With DFT-LDA, we obtain for the (010) surface of CuAl2 (space group Cmmm) (11.6 Å film) a density of states within about 0.2 eV of the Fermi level of 0.366 states/eV per atom. Calculations on a Va_O^{×} center (site 5 of 5) in Pb2TiSnO6 (space group Amm2) (30-atom supercell, elemental reference states) with WC (remark: doubtful: it includes the strain energy of another functional's geometry) yield a formation energy of 2.47 eV. Calculations on an Al_As^{×} center in ordered AlAs0.5P0.5 (space group P-4m2) (calculated in a cell of 32 atoms) with HSE06 hybrid DFT yield a theoretical widest gap near the Fermi level of 0.626 eV, a theoretical gap between filled and empty levels of 0.626 eV, a net spin moment of the cell of 1.99 μB and a largest spin moment on one atom of 0.174 μB. Calculations on a Va_S^{×} center (site 4 of 4) in WMo3S4Se4 (space group Pm) (24-atom supercell, elemental reference states) with rev-vdW-DF2 yield a formation energy of 3.41 eV. Calculations on a (010)-oriented surface of ordered Sc0.8In0.2N (space group Immm) (9.1-Å-thick slab) with DFT (PBE) yield an electron affinity of 3.15 eV. With DFT-LDA, we obtain for ordered Ta0.5Nb0.5N (space group Imm2) a theoretical band gap of 0.38 eV. In the lab, bulk TiO2 (brookite, Pbca) shows a band gap of 3.2 eV. With DFT (PBEsol), we obtain for the (010) surface of brookite TiO2 (space group Pbca) (13.8 Å film) a theoretical band gap of 2.31 eV. In the lab, Zr (P63/mmc) shows a volume of 23.28 Å³/atom (diffraction). With DFT (PBE), we obtain for hcp Zr a volume of 23.4 Å³/atom. Calculations on a thin (111)-oriented layer of PtFe3 (thickness ~8 Å, Ni replacing the outermost Pt atoms) with DFT (PBEsol) yield a density of states within about 0.2 eV of the Fermi level of 1.260 states/eV per atom, a spin polarisation near the Fermi level of -68.31 % and a largest spin moment on one atom of 2.792 μB. Calculations on a Sc_Hf center in CsCl-type HfCo (1 out of 16) with DFT (PBEsol) (remark: not the ground state) yield a density of states within about 0.4 eV of the Fermi level of 0.964 states/eV per atom and a spin polarisation near the Fermi level of -5.21 %. Calculations on an Y_Mg center (site 1 of 3) in ordered Mg0.375Zn0.625O (space group P3m1) (1 out of 9) with vdW-DF-cx (remark: doubtful) yield a theoretical widest gap near the Fermi level of 1.133 eV. In experiments on bulk PtNiSi (P-62m), the band gap is 0 eV (metallic, no gap). With DFT (PBE), we obtain for a (110)-oriented surface of PtNiSi (space group F-43m) (9.8-Å-thick slab) a theoretical band gap of 0.00 eV. With DFT (PBE), we obtain for a (110)-oriented surface of zinc-blende Si0.5Ge0.5 (space group F-43m) (H-capped slab of thickness 3.9 Å) an ionization energy of 5.10 eV. Calculations on a (10-10)-oriented surface of TiSiC2 (space group P6_3mc) (5.6-Å-thick slab) with DFT-LDA (remark: doubtful: it includes the strain energy of another functional's geometry) yield a surface energy of 2.22 J/m2. With DFT (PBE), we obtain for a Te_Se^{×} center (next to 1 Al and 2 In) in a sheet of In2Al2Se3Te3 (calculated in a cell of 20 atoms) (remark: doubtful) an ionization energy of 5.27 eV. Calculations on ScInAl4N6 (space group Cm) with r2SCAN meta-GGA (remark: doubtful: it includes the strain energy of another functional's geometry) yield an energy of mixing from InAl2N3 and ScAl2N3 in the Cm structure of -0.533 meV/atom.